First-principles data

Calculations on intermetallic Mn₃Sn [Pm3̄m, cubic] with SevenNet-0 (machine-learned potential) (remark: not the ground state) yield a lowest zone-centre optic mode frequency (negative when imaginary) of 130.9 cm^-1. With r²SCAN, we obtain for strontium copper oxide (SrCu₃O₄) [Cmmm, orthorhombic] (-1.5% uniaxial strain along [010]) (remark: without LO-TO splitting) a top zone-centre optical mode of 618 cm^-1. Calculations on silver antimonide (Ag₃Sb₁₁) [Cm, monoclinic] with PET-OMat-S (machine-learned potential) yield a bulk elastic modulus of 24 GPa. Calculations on intermetallic ScAuCu [P4/mmm, tetragonal] with PET-MAD-S 1.6 (machine-learned potential) yield an average volume per atom of 16.8 Å³ per atom. Calculations on intermetallic MgCuGa [I4mm, tetragonal] (on the lattice of MgPdGa) with HSEsol yield a density of states within about 0.2 eV of the Fermi energy of 0.275 states/eV per atom and a mean Fermi speed of 10.62 10⁵ m/s. With PBEsol, we obtain for intermetallic ZrNi₅ [Cmmm, orthorhombic] (-0.8% uniaxial strain along [010]) a theoretical band gap Eg of 0.00 eV. As measured, unstrained ZrNi5 (AuBe5 type, F-43m) has a band gap of 0 eV (a metal, no gap). Calculations on NbZr₂CN₂ [I4mm, tetragonal] (on the lattice of HfZr2CN2) with HSE06 yield a theoretical band gap Eg of 0.00 eV. With r²SCAN, we obtain for CsKH₂I₄ [I422, tetragonal] (on the lattice of CsRbH2I4) a mean nearest-neighbour distance of 2.414 Å and an average distance from the K site to its 8 nearest neighbors of 3.905 Å. With r²SCAN, we obtain for silver cadmium aluminum selenide (AgCdAlSe₃) [Cm, monoclinic] (remark: without LO-TO splitting) a top zone-centre optical mode of 384 cm^-1. Calculations on tantalum hafnium carbide (TaHfC) [P1̄, triclinic] with HSE06 yield a theoretical band gap Eg of 0.00 eV. Calculations on intermetallic Sc₂CuIn [P4/mmm, tetragonal] (at 1 GPa) with r²SCAN yield a density of states within about 0.2 eV of the Fermi energy of 0.656 states/eV per atom and a mean Fermi speed of 3.746 10⁵ m/s. Calculations on K2FeGeTe4 [I-42m] (-0.5% uniaxial strain along [001]) with SevenNet-l3i5+D3(BJ) (machine-learned potential) yield a strain energy Es of 0.075 meV/atom and an applied uniaxial stress (σ > 0 for tension) of -0.162 GPa. Calculations on TaMn3S8 [R-3m] with r2SCAN+rVV10 yield an average volume per atom of 19.2 Å³ per atom. Calculations on BiAsSeTe₂ [P2/m, monoclinic] with HSE06+D3(BJ) yield an average volume per atom of 27.8 Å³ per atom. Calculations on Sn₇Se₅Te₂ [R3̄m, rhombohedral] (+4.5% shear strain between [11-20] and [0001]) with rev-vdW-DF2 yield a theoretical band gap Eg of 0.00 eV. Calculations on Ga₂AlP₂As [P3m1, trigonal] with PBEsol (remark: doubtful) yield an effective mass of electrons of 0.36 m₀. With r2SCAN+rVV10, we obtain for lead zinc oxide (Pb₂ZnO₃) [Immm, orthorhombic] a hole effective mass mh* harmonically averaged over directions of 0.305 m₀. Calculations on RbAcSeTe [R3m, rhombohedral] with BEEF-vdW yield an average volume per atom of 41.2 Å³ per atom. Calculations on scheelite-type ZrSiO₄ with LDA (remark: without LO-TO splitting) yield a top zone-centre optical mode of 891 cm^-1. In the lab, it shows a highest zone-centre phonon of 887 cm⁻¹ (298 K, Raman). With HSE06, we obtain for intermetallic Ca₂ZnSn [P4/mmm, tetragonal] an average volume per atom of 27.1 Å³ per atom. Calculations on strontium silver selenide (SrAg₂Se₂) [I4/mmm, tetragonal] with HSE06 yield a density ρ of 6.455 g/cm^3, a mean nearest-neighbour distance of 2.893 Å, a cell length a of 4.091 Å, a unit-cell parameter c of 14.18 Å and a minimum Ag–neighbor distance d_min of 2.782 Å. Calculations on Sc₂SSe₂ [Immm, orthorhombic] with SCAN yield a hole effective mass mh* harmonically averaged over directions of 0.332 m₀. With HSE06, we obtain for intermetallic Nb₂ReZn [P4/mmm, tetragonal] an elastic Debye temperature θD of 340.6 K. With PBEsol, we obtain for V [Im-3m] (+1.5% uniaxial strain along [111]) a mean Fermi speed of 4.036 10⁵ m/s, a Drude ħω_p (rms average over x, y and z) of 8.404 eV, a basal-plane Drude plasma energy ħω_p of 8.373 eV, a c-axis Drude plasma frequency of 8.465 eV, a bulk resistivity × MFP, directional mean of 3.360 10⁻¹⁶ Ω m² and a basal-plane ρλ of 3.404 10⁻¹⁶ Ω m². As measured, unstrained V (Im-3m) has a plasma energy of 5.2 eV and a plasma energy of 4.92 eV (from infrared Drude fit, optical).